First-principles data

Calculations on B1 Li1 Se2 in I-42d, tetragonal with DFT-r2SCAN yield a volume of 18 Å³ per atom.
With DFT-r2SCAN, we obtain for a (0001)-oriented surface of Ba5 O10 Ru2 in P63/mmc, hexagonal a surface energy of 0.8 J/m².
Calculations on Ge2 Li1 N3 in Cmc21, orthorhombic with DFT-r2SCAN yield a shear modulus of 95 GPa and a Young's modulus of 230 GPa.
With DFT-HSE06, we obtain for Mn2FeTaO6 in R3 a theoretical least direct gap of 2.92 eV, a density of 6.62 g/cm³ and an energy above competing phases of 33 meV/atom.
Calculations on Mg8 Mn3 O11 in R-3m, rhombohedral with r²SCAN+U yield a net moment of 0.0 μB per atom.
Calculations on Mo2MnB2 in P4/mbm (double counting: fixed, kelvin: 600) with r²SCAN+DMFT at 600 K with a fixed double counting yield a magnetic ions' share of the states at the poorer edge of the gap by DMFT, taken as 0 if there is no gap or a wide band sets it of 0.00 %.
With DFT-r2SCAN, we obtain for Fe1 Ga1 in Pmna, orthorhombic a density of 8.04 g/cm³, an energy above competing phases of 73 meV/atom, a cohesive energy of 3.80 eV/atom and a states at Fermi level of 0.27 per eV per atom.
With DFT-r2SCAN, we obtain for fluorite-type ScH2 in Fm-3m, cubic a density of 2.89 g/cm³, an energy above competing phases of -33 meV/atom, a cohesive energy of 3.65 eV/atom and a states at Fermi level of 0.22 per eV per atom. Experimentally, it has a density of 2.851 g/cm³ (X-ray).
Calculations on Nb1 O8 Ru1 Sr4 in Cmmm, orthorhombic with DFT-r2SCAN yield a volume of 14 Å³ per atom.
Calculations on Cu2 O7 Sr4 in P21/c, monoclinic with r²SCAN+U yield an energy of formation of -2.2 eV per atom.
Calculations on Mg1 P4 in P21/c, monoclinic with DFT-r2SCAN yield a shear modulus of 42 GPa and a Young's modulus of 103 GPa.
Calculations on Al3Si2P3 in R3m with DFT-r2SCAN yield a net moment of 0.0 μB per atom.
With diffusion Monte Carlo on cohesion (with LDA's fixed nodes, against r²SCAN), we obtain for As1 Mg1 P1 Si1 in I212121, orthorhombic a correction by diffusion Monte Carlo to the cohesive energy of -0.03 eV per atom.
Calculations on a (31-1)-oriented surface of Al1 As1 In2 Se3 in Cm, monoclinic with r²SCAN+rVV10 yield a surface energy of 0.6 J/m².
Calculations on Al1 Hf1 Mn1 in Cmcm, orthorhombic with DFT-r2SCAN yield a net moment of 0.0 μB per atom.
With derived from the RPA on the spins' coupling (on r²SCAN+U's orbitals), we obtain for F3 Li1 V1 in R3c, rhombohedral (remark: too small to rank the orders) a lead of the best antiparallel order over parallel spins by the RPA of 0.4 meV per magnetic atom.
Calculations on Ag2 Be1 Si1 Te4 in I-4, tetragonal with AMSET (on r²SCAN's bands) yield a mobility of electrons in the cell of 218.8 cm²/(V s) and a mobility of holes in the cell of 194.8 cm²/(V s).
With DFT-r2SCAN, we obtain for the (010) surface of MnRh4Sn6 in I-42m a surface energy of 1.1 J/m².
Calculations on Ba4 Hf3 O10 in I4/mmm, tetragonal with a learned potential, quasi-harmonic to first order, on a structure that the potential relaxed and DFT didn't yield a mean linear thermal expansion at 300 K by a learned potential of 6.8 10⁻⁶/K, a mean linear thermal expansion from 300 to 1000 K by a learned potential of 7.6 10⁻⁶/K, a mean Grüneisen parameter at 300 K by a learned potential of 1.31, a thermal pressure coefficient at 300 K by a learned potential of 2.96 MPa/K, a thermal expansion along a at 300 K by a learned potential of 5.9 10⁻⁶/K and a thermal expansion along b at 300 K by a learned potential of 5.9 10⁻⁶/K.
With DFT-r2SCAN, we obtain for Bi1 Gd1 O3 in R-3, rhombohedral a bulk modulus of 75 GPa.
Calculations on B2 ScPt with DFT-r2SCAN yield a shear modulus of 45 GPa and a Young's modulus of 122 GPa.
Calculations on Mn1 Pt2 Sc1 in P4/mmm, tetragonal with DFT-r2SCAN yield a net moment of 0.0 μB per atom.
With DFT-HSE06, we obtain for Cu3PS4 in I-42m an energy of formation of -0.4 eV per atom.
Calculations on Zn2Si2As3P in C2 with DFT-HSE06 yield a theoretical band gap of 1.8 eV.
Calculations on chalcopyrite BeSnAs2 in I-42d, tetragonal with DFT-r2SCAN yield a shear modulus of 47 GPa and a Young's modulus of 114 GPa.
With DFT-r2SCAN, we obtain for Hf2 Ni4 Si4 Zr1 in Immm, orthorhombic (temperature: 300) (remark: without scattering by electrons; metallic, and in good metals electrons carry most of the heat; the lattice part leaves out scattering by electrons, so may be too high) a lattice thermal conductivity in its best direction at 300 K by the Boltzmann equation in r2SCAN of 14.80 W/(m K), a mean lattice thermal conductivity with one isotope of each element at 300 K by the Boltzmann equation in r2SCAN of 13.66 W/(m K), a lattice thermal conductivity along a at 300 K by the Boltzmann equation in r2SCAN of 14.80 W/(m K), a lattice thermal conductivity along b at 300 K by the Boltzmann equation in r2SCAN of 10.53 W/(m K) and a lattice thermal conductivity along c at 300 K by the Boltzmann equation in r2SCAN of 14.13 W/(m K).
With DFT-r2SCAN, we obtain for Cu3 Mg2 Zn1 in P63/mmc, hexagonal an energy of formation of -0.2 eV per atom.
Calculations on wolframite InNbO4 with DFT-r2SCAN yield a shear modulus of 68 GPa and a Young's modulus of 181 GPa.
Calculations on Mg3N2 in P-3m1 with DFT-r2SCAN yield an energy of formation of -0.8 eV per atom. Measurements on Mg3N2 (Ia-3) find a formation enthalpy of -462 kJ/mol (298 K, Kubaschewski thermochemical tables).
With DFT-HSE06, we obtain for Mn4 O8 Sr1 in C2/m, monoclinic a theoretical band gap of 2.6 eV.
Calculations on rock-salt SrO in Fm-3m with AFQMC on cohesion (with the RPA's size correction) yield a cohesive energy by AFQMC of 5.21 eV per atom and a share of the cohesive energy that comes from correlation of 36 %. Experiment gives it a cohesive energy of 240 kcal/mol.
Calculations on O5 Pb3 Ti1 in Pmmn, orthorhombic with DFT-HSE06 yield a theoretical least direct gap of 3.50 eV.